Calculated properties

- orthorhombic Rh2Ta (space group Cmmm), ε_biax = -1.6% in the (001) plane: PET-OMAD-S (machine-learned potential) total energy per atom referenced to zero strain 9.425 meV atom⁻¹, average in-plane normal stress (+ tensile, − compressive) -6.719 GPa
- KTlCu2Br4 (space group I222): HSE06 m_e* 0.57 m0
- rhombohedral In2S3 (space group R-3c), shear strain of +1.5% between the [0001] and [1-100] directions: PET-OMAD-S (machine-learned potential) (remark: without LO-TO splitting) highest-frequency Γ mode without LO–TO splitting 337 cm⁻¹; vs lab value: unstrained In2S3 (beta, I41/amd): highest zone-centre phonon 368 cm⁻¹ (300 K, Raman)
- monoclinic Fe2RuOsP8 (space group C2/m), uniaxial [001] strain of +2%: PBEsol total energy per atom referenced to zero strain 7.580 meV atom⁻¹, stress along the uniaxial loading direction (positive for tension) 8.947 GPa
- tetragonal GaZn2AuSr (space group I4mm): MACE-MPA-0 (machine-learned potential) V/N 21.6 Å3/atom
- tetragonal Al4NAs2Sb (space group I-4): r2SCAN (remark: without LO-TO splitting) highest-frequency Γ mode without LO–TO splitting 558 cm⁻¹
- orthorhombic CoMn (space group Pmma), ε_biax = +1% in the (001) plane: PET-OMat-S (machine-learned potential) V/N 10.5 Å3/atom
- orthorhombic Si3Se4 (space group Pbam), uniaxial [010] strain of -1.6%: r2SCAN calculated energy band gap 0.00 eV